{"formula": "vanadium disulfide (VS2)", "case": "2D sheet", "xc": "DFT-LDA", "density of states N(E) averaged over approximately EF ± 0.2 eV [states/eV per atom]": 0.770}
{"formula": "magnesium aluminate (MgAl2O4)", "sg": "R3m, No. 160", "case": "(0001) biaxial strain, ε∥ = -1.5%, ε⊥ = 0", "experiment": "unstrained MgAl2O4 (cubic spinel, Fd-3m): static permittivity = 8.14 (ceramic, Hakki-Coleman dielectric resonator)", "xc": "GGA-PBE", "static dielectric constant ε0": 8.4}
{"formula": "GeSi2N4", "sg": "Imma, No. 74", "case": "[010]–[001] shear strain: +1.12%", "xc": "GFN1-xTB (tight binding)", "theoretical band gap [eV]": 1.29}
{"formula": "Zr4Nb2C3N3", "sg": "P-3m1", "case": "P-3m1 order with 17% unlike pairs", "xc": "PET-OMat-S (machine-learned potential)", "formation energy per atom [eV/atom]": -1.20}
{"formula": "LiVF3", "sg": "R-3, No. 148", "case": "ε_biax = +1% in the (0001) plane", "xc": "WC", "net magnetic moment μ [Bohr magnetons per atom]": 0.00}
{"formula": "ZrTiO4", "sg": "I-4m2", "case": "+3% uniaxial strain along [001]", "experiment": "unstrained ZrTiO4 (alloy, Pbcn): band gap = 3.65 eV (diffuse reflectance at room temperature)", "xc": "HSEsol", "theoretical band gap [eV]": 3.67}
{"formula": "bismuth tellurochloride (BiTeCl)", "case": "2D sheet", "xc": "HSE06+D3(BJ)", "theoretical band gap [eV]": 2.52}
{"formula": "CaPb3S2Se2", "sg": "R-3m, No. 166", "xc": "GGA-PBEsol", "average electron effective mass [m_e]": 0.17}
{"formula": "ordered ScI1.5Br1.5", "sg": "R3, No. 146", "xc": "r2SCAN+D3(BJ)", "remark": "doubtful: it includes the strain energy of another functional's geometry", "formation energy per atom [eV/atom]": -1.94}
{"formula": "HfMoN2", "sg": "C2/m, No. 12", "xc": "GGA-PBEsol", "density of states N(E) averaged over approximately EF ± 0.2 eV [states/eV per atom]": 0.237}
{"formula": "PbZnS2", "sg": "P-6m2, No. 187", "xc": "vdW-DF-cx", "cell volume per atom [Å3/atom]": 27.3}
{"formula": "MgZnSiO4", "sg": "C2/m, No. 12", "case": "-3% [010] uniaxial strain", "xc": "rigid-ion Morse (force field)", "cell volume per atom [Å3/atom]": 10.5}